DFT results

Task: estimate the optB88-vdW result for TiCoCuSn (F-43m) (remark: doubtful: the gap is so narrow that the bands may be crossed or inverted).
Answer: calculated energy gap 0.07 eV

Task: estimate the PBEsol+DMFT result for BaRh2GaAs (I4mm) ((100)-plane biaxial strain: -0.5%).
Answer: calculated energy gap 0.00 eV

Q: What does HSE06 hybrid DFT give for HfTiZnCu (P4mm) (on the lattice of HfTiAuCu)?
A: The calculated energy gap is 0.00 eV.

Task: estimate the r2SCAN meta-GGA result for GaRh3 (I4/mmm).
Answer: calculated energy gap 0.00 eV

Task: estimate the HSE06 hybrid DFT result for Mg2ZnO3 (P21/m).
Answer: calculated energy gap 4.96 eV

Q: What does DFT (PBEsol) give for CsKAg2ZrS4 (P2)?
A: The calculated energy gap is 1.93 eV.

Task: estimate the r2SCAN meta-GGA result for RuSbS (P21/c).
Answer: calculated energy gap 1.04 eV

Q: What does r2SCAN meta-GGA give for Cs2HgS2 (I4/mmm)?
A: The calculated energy gap is 2.46 eV.

Q: What does DFT-LDA give for CaIr2SiGe (I4mm) ((100)-plane biaxial strain: +2%)?
A: The calculated energy gap is 0.00 eV.

Q: What does MS2 give for Cu2CdSiS2Se2 (Fmm2)?
A: The calculated energy gap is 0.95 eV.

Q: What does rSCAN give for Ni3CuSn2 (P6/mmm)?
A: The calculated energy gap is 0.00 eV.

Q: What does HSE06 hybrid DFT give for CuIrS2 (P21/m) (remark: doubtful)?
A: The calculated energy gap is 2.03 eV.

Q: What does HSE06 hybrid DFT give for CsMnSe2 (I-4m2)?
A: The calculated energy gap is 0.00 eV.

Q: What does HSE06 hybrid DFT give for barium gallate (P6322)?
A: The calculated energy gap is 4.80 eV.

Task: estimate the optB88-vdW result for Al2Ga2SbAs3 (Pmm2).
Answer: calculated energy gap 0.36 eV

Task: estimate the r2SCAN+rVV10 result for SnFBr (C2/m).
Answer: calculated energy gap 2.82 eV

Task: estimate the r2SCAN meta-GGA result for GaAl2N3 (P63mc) ((0001)-plane biaxial strain: -1%).
Answer: calculated energy gap 3.79 eV
In the lab, GaAl2N3 (alloy, P63mc) shows a band gap of 4.87 eV (film, optical transmittance and reflectance).

Task: estimate the HSE06 hybrid DFT result for strontium orthovanadate (R-3m) ((0001) plane strained biaxially by -3.6%, remaining dimensions unchanged).
Answer: calculated energy gap 5.34 eV
In the lab, unstrained Sr3V2O8 (R-3m) shows a band gap of 3.75 eV (powder, UV-vis diffuse reflectance).

Task: estimate the vdW-DF3-opt2 result for CsNa2RhCl6 (R-3).
Answer: calculated energy gap 1.90 eV

Q: What does HSE06+D3(BJ) give for gallane (Immm) (with the lattice vectors of AlH3)?
A: The calculated energy gap is 0.00 eV.

Q: What does HSE06 hybrid DFT give for Hf2ZrMoC4 (Pmmm) (with the lattice vectors of Ti2ZrMoC4)?
A: The calculated energy gap is 0.00 eV.

Q: What does BEEF-vdW give for CaCu4As2 (R-3m) (+6.75% shear strain between [0001] and [1-100])?
A: The calculated energy gap is 0.00 eV.

Task: estimate the r2SCAN meta-GGA result for InGa3Al4Sb8 (R3m).
Answer: calculated energy gap 0.50 eV

Q: What does DFT (PBEsol) give for Ag2ZnSiS2Se2 (Fmm2)?
A: The calculated energy gap is 0.49 eV.

Q: What does SCAN give for Zr4Rh4BiSb3 (P-43m)?
A: The calculated energy gap is 1.34 eV.

Q: What does sX-LDA give for RbKPdC2 (P3m1)?
A: The calculated energy gap is 2.49 eV.

Task: estimate the MGGAC result for LaPtI (P-3m1).
Answer: calculated energy gap 1.16 eV

Task: estimate the HSEsol result for LiCuInAlTe4 (I-4) (+1% strain applied along the [110] axis).
Answer: calculated energy gap 2.01 eV

Task: estimate the DFT (PBEsol) result for GeSiO4 (Cmmm) ((001)-plane biaxial strain: -2%).
Answer: calculated energy gap 3.34 eV

Task: estimate the r2SCAN+rVV10 result for Sn2Ge3S2Se3 (R3m) (at 1 GPa) (remark: doubtful: the gap is so narrow that the bands may be crossed or inverted).
Answer: calculated energy gap 0.12 eV

Q: What does HISS+SOC give for La4PAsSb2 (P2/m) (-1% strain applied along the [001] axis)?
A: The calculated energy gap is 0.00 eV.

Q: What does AM05 give for TaNiSi (F-43m) (under 5 GPa pressure)?
A: The calculated energy gap is 0.00 eV.